Computed values

cubic MnRh₂Ti in No. 225 by PET-OMat-S (machine-learned potential) -> lowest zone-center optical phonon frequency (negative if imaginary) 154.3 cm⁻¹
rhombohedral Al₇P₂As₅ in No. 160 by r2SCAN -> mean atomic volume 22.2 Å³ per atom
orthorhombic PdPt₃Si₄ in No. 38, under uniaxial strain of +1% in the [010] direction by PBEsol -> longest Pd–X distance (X = first-shell neighbor) 2.547 Å, mean transverse normal strain -0.376 %
rhombohedral PbSnP₂ in No. 160, +1.5% (0001) biaxial strain by PBE+D3(BJ) -> mean atomic volume 31.3 Å³ per atom
rhombohedral Mo₂CrN₃ in No. 155 by MACE-MPA-0 (machine-learned potential) -> mean atomic volume 9.4 Å³ per atom
tetragonal Ga₃SbS₄ in No. 139, -3% (001) biaxial strain by MACE-MPA-0 (machine-learned potential) -> E_strain 17.64 meV atom⁻¹, average of the two in-plane principal stresses (tension taken as positive) -4.717 GPa
cubic In₂O in No. 224 by PBEsol+SOC -> density of states N(E) averaged over approximately E_F ± 0.2 eV 0.525 states/eV per atom, elastic constant C11 76.10 GPa, elastic constant C12 48.80 GPa, elastic constant C44 -9.99 GPa
Fe2Pt3Ni3 in Cmmm by MACE-MPA-0 (machine-learned potential) -> mean atomic volume 13.2 Å³ per atom
trigonal NbSi₄C₅ in No. 156 by PET-OMat-S (machine-learned potential) -> elastic constant C44 59.51 GPa
triclinic Cs₃MnF₆ in No. 2 by PBE+U -> maximum spin magnetic moment on a single atom 3.830 Bohr magnetons
aktashite (Cu₆Hg₃As₄S₁₂), under uniaxial strain of +1.5% in the [0001] direction by r2SCAN -> average electron effective mass 0.12 m0
monoclinic Be₂NiZnAl₂ in No. 6, at a pressure of 4 GPa by MACE-MPA-0 (machine-learned potential) -> mean atomic volume 12.6 Å³ per atom
Ga2AlP3 in I-4m2, -1% biaxial strain in the (110) plane by HSE06@PBE -> calculated E_gap 2.17 eV
orthorhombic HfCoNiSi₂ in No. 22, F222 configuration by SevenNet-0 (machine-learned potential) -> mean atomic volume 13.5 Å³ per atom
rhombohedral BiFeO3 in R3c by PBE -> directional harmonic mean hole mass ⟨1/m_h*⟩⁻¹ 3.176 m0, maximum spin magnetic moment on a single atom 3.701 Bohr magnetons; vs expt.: ordered moment 3.75 μB (R3c, for Fe)
tetragonal NiAgCo₂ in No. 99 by SevenNet-0 (machine-learned potential) -> elastic constant C44 73.93 GPa, ν_VRH 0.369, longitudinal sound velocity v_l (polycrystalline) 4.384 km/s, aggregate shear-wave velocity V_S 1.996 km/s, elastic Debye temperature θ_D 288.7 K
VSSe, two-dimensional (2D) nanosheet by HSE06 -> net magnetic moment μ 0.33 μB/atom
L12 PdNi3 in Pm-3m by PBEsol -> K_0 216 GPa
monoclinic ZnSiO₃ in No. 8 by MACE-MPA-0 (machine-learned potential) (remark: without LO-TO splitting) -> highest Γ-point phonon frequency 990 cm⁻¹
B1 ZrN by WC -> mean atomic volume 11.8 Å³ per atom; vs expt.: volume 11.99 Å³/atom (diffraction)
Sn2Si2CGe3 in Cmm2 by LDA -> ΔH_f 0.26 eV per atom
tetragonal PbGeC₂ in No. 115, under uniaxial strain of -2% in the [110] direction by PBE (remark: without LO-TO splitting) -> highest Γ-point phonon frequency 623 cm⁻¹
tetragonal Sr₂TiTaO₆ in No. 123 by PBEsol -> density of states N(E) averaged over approximately E_F ± 0.2 eV 0.215 states/eV per atom
rhombohedral KLaTe₂ in No. 166 by PBE0@PBE -> calculated smallest direct gap 3.518 eV